{"formula": "D022-Mn3Ga", "sg": "I4/mmm", "case": "-2% uniaxial strain along [001]", "xc": "PBEsol+SOC", "net spin moment [μB/atom]": 0.44, "measured": "unstrained Mn3Ga (D0_22, I4/mmm): saturation moment per atom = 0.1 μB"}
{"formula": "BaTiIrIn", "sg": "F-43m", "xc": "r2SCAN", "remark": "doubtful: the cell is unstable against strain in DFT", "elastic constant C11 [GPa]": 121.7, "elastic constant C12 [GPa]": 77.95, "elastic constant C44 [GPa]": -127.0}
{"formula": "monoclinic Cs₃RbAu₂P₂", "sg": "#6", "xc": "r2SCAN", "minimum first-shell distance around P [Å]": 2.401, "maximum distance from P to its first-shell neighbors [Å]": 2.401}
{"formula": "rhombohedral Pd₃HfSe₅", "sg": "#146", "xc": "SOGGA", "formation energy per atom [eV per atom]": -0.44}
{"formula": "rhombohedral Cs₃WO₃F₃", "sg": "#146", "xc": "r2SCAN", "⟨ε_∞⟩": 2.595, "polarization-averaged long-wavelength refractive index": 1.611, "double refraction (n_e − n_o)": -0.056}
{"formula": "Ti2MoGe2Si4", "sg": "C222", "xc": "MACE-MPA-0 (machine-learned potential)", "remark": "without LO-TO splitting", "highest-frequency Γ mode without LO–TO splitting [cm-1]": 371}
{"formula": "rhombohedral barium titanate", "sg": "#148", "xc": "SOGGA", "volume per atom [A^3/atom]": 13.9, "measured": "BaTiO3 (R3m): volume = 12.83 Å³/atom (diffraction)"}
{"formula": "tetragonal Li₂SnGeS₄", "sg": "#121", "xc": "r2SCAN", "calculated energy gap [eV]": 2.06}
{"formula": "rhombohedral HgZn₄SSe₄", "sg": "#160", "xc": "PBEsol", "remark": "doubtful: the gap is so narrow that the bands may be inverted", "effective mass of electrons [m_e]": 0.05}
{"formula": "orthorhombic YZrCu₂", "sg": "#38", "xc": "PET-MAD-S 1.6 (machine-learned potential)", "volume per atom [A^3/atom]": 19.5}
{"formula": "defect stannite zinc gallium selenide", "xc": "r2SCAN", "calculated energy gap [eV]": 1.58, "measured": "band gap = 2.32 eV (defective stannite, single crystal, 298 K, optical absorption)"}
{"formula": "monoclinic AlGaP₂O₈", "sg": "#5", "xc": "GAM", "static relative permittivity": 4.4}